Calculations on CdZnTe2 [Cm, no. 8] ((001) plane strained biaxially by -1.5%) with DFT-PBEsol yield an electron effective mass of 0.07 m_e.

With DFT-PBEsol, we obtain for trigonal lithium niobate (uniaxially strained by +2% along [11-20]) a lattice constant a of 5.143 Å, a lattice constant c of 13.75 Å, a density of 4.621 g/cm³, a mean distance to the nearest neighbour of 1.919 Å, a shortest distance from Nb to its first shell of neighbours of 1.876 Å and a longest distance from Nb to its first shell of neighbours of 2.137 Å. Experiment gives unstrained LiNbO3 (R3c) a = 5.147, c = 13.856 Å (hexagonal axes) and a density of 4.63 g/cm³ (single crystal).

With DFT-PBE, we obtain for Mg2Zn3O5 [I-4m2] (at 6 GPa) a volume of 11.8 Å³/atom.

With mBJ, we obtain for B20 cobalt monosilicide (pressure: 2 GPa) a calculated band gap of 0.00 eV.

With DFT (LDA), we obtain for CaCd2ZnO4 [Pm, no. 6] a calculated band gap of 0.73 eV.

Calculations on wurtzite indium arsenide (+2% biaxial (0001) strain at constant perpendicular cell length) with SevenNet-0 (machine-learned potential) (remark: without LO-TO splitting) yield a highest zone-center phonon of 181 cm-1. Experimentally, InAs (P63mc) has a highest zone-centre phonon of 217.2 cm⁻¹ (nanostructure, 78 K, Raman scattering).

Calculations on AlTa2C3 [Cmcm] with PET-OMat-S (machine-learned potential) yield a lowest optical phonon at the zone centre (negative if imaginary) of 110.4 cm⁻¹.

Calculations on LiRhIn2 [Fm-3m, no. 225] with DFT (LDA) yield a density of states within about 0.2 eV of the Fermi level of 0.393 states/eV per atom and a mean Fermi velocity of 8.577 10⁵ m/s.

With DFT-PBEsol, we obtain for Li2PdO2 [Immm, no. 71] (uniaxially strained by -2.25% along [010]) (remark: without LO-TO splitting) a highest zone-center phonon of 673 cm-1.

With DFT (r2SCAN), we obtain for WSeTe [P-6m2, no. 187] a calculated smallest direct gap of 0.659 eV.

Calculations on InGaAl5As7 [Cm, no. 8] (uniaxially strained by +1% along [010]) with DFT-PBE yield a hole mass (harmonic mean over directions) of 0.174 m_e, an energy relative to the unstrained cell of 0.713 meV/atom and a uniaxial stress, positive in tension of 0.956 GPa.

With DFT (r2SCAN), we obtain for L12 Fe3Pt [Pm-3m, no. 221] ((001) plane strained biaxially by +2%) (remark: without LO-TO splitting) a highest zone-center phonon of 289 cm-1.

Calculations on an atomically thin sheet of GeSnSe4 (using the ZrSnSe4 cell parameters) with DFT-PBE yield an electron affinity of 5.73 eV.

Calculations on TaNb3C2N2 [Cm, no. 8] (uniaxially strained by +2% along [010]) with DFT-PBE yield a calculated band gap of 0.00 eV.

Calculations on AuCu3O2 [R-3m] (at 2.5 GPa) with r²SCAN+D3(BJ) yield an electron effective mass of 0.90 m_e.

With DFT-PBEsol, we obtain for 1T-TiTe2 [P-3m1] (remark: without LO-TO splitting) a highest zone-center phonon of 277 cm-1.

With SevenNet-l3i5 (machine-learned potential), we obtain for CdZn3SSe3 [R3m, no. 160] a bulk modulus of 56 GPa.

Calculations on BaCaYBiO6 [F-43m, no. 216] with vdW-DF yield a calculated band gap of 2.11 eV.

Calculations on Y3PbC [Pm-3m, no. 221] with revPBE yield a volume of 24.1 Å³/atom.

With PET-OMAD-S (machine-learned potential), we obtain for tungsten digermanide (WGe2) [I4/mmm, no. 139] a formation energy of -0.03 eV/atom.

Calculations on In2O [Pn-3m] with DFT-PBE yield a density of states within about 0.2 eV of the Fermi level of 0.492 states/eV per atom.

With PET-MAD-S 1.6+D3(BJ) (machine-learned potential), we obtain for BiSb3S2Te4 [Cm] (+1.6% uniaxial strain along [100], other dimensions held) an energy relative to the unstrained cell of 0.879 meV/atom and a uniaxial stress, positive in tension of 0.556 GPa.

With DFT-PBE, we obtain for NaPd4Sb2 [R-3m, no. 166] a volume of 20.3 Å³/atom.

With DFT-PBEsol, we obtain for Ag2CuSn [Pmm2] (-0.8% biaxial strain in the (001) plane) a volume of 16.7 Å³/atom.

With DFT-PBE, we obtain for HfZrTi2Si4 [Pm, no. 6] (+3.6% biaxial (001) strain at constant perpendicular cell length) a density of states within about 0.2 eV of the Fermi level of 0.321 states/eV per atom, an energy relative to the unstrained cell of 42.45 meV/atom and a mean in-plane stress, positive in tension of 10.58 GPa.

With DFT-PBEsol, we obtain for YInN2 [P-3m1, no. 164] a calculated band gap of 0.74 eV.

Calculations on Mg2ZnO3 [P-3m1, no. 164] with DFT (r2SCAN) yield a static dielectric constant of 13.5.

Calculations on LuCrO3 [Pnma] with hybrid DFT (HSE06) (remark: not the ground state) yield a magnetic moment of 0.60 μB/atom.

Calculations on Li2TaNbO6 [R3, no. 146] (uniaxially strained by +3% along [0001]) with WC yield a calculated band gap of 3.45 eV.

With DFT (LDA), we obtain for FeCo3 [C2/m] a density of states within about 0.2 eV of the Fermi level of 1.113 states/eV per atom, a mean Fermi velocity of 2.636 10⁵ m/s, a spin polarisation near the Fermi level of -46.92 % and a largest spin moment on one atom of 2.425 μB.

Calculations on an atomically thin sheet of SnGeSe2 (in-plane ε_xx = ε_yy = +1.2%) with DFT-PBE yield a mean distance to the nearest neighbour of 2.624 Å, a height between the outermost atoms of 2.679 Å, a shortest distance from Ge to its first shell of neighbours of 2.544 Å and a longest distance from Ge to its first shell of neighbours of 2.695 Å.

Calculations on an atomically thin sheet of CuSnO2 (in-plane ε_xx = ε_yy = +0.75%) with DFT-PBE (remark: doubtful) yield a work function of 5.19 eV.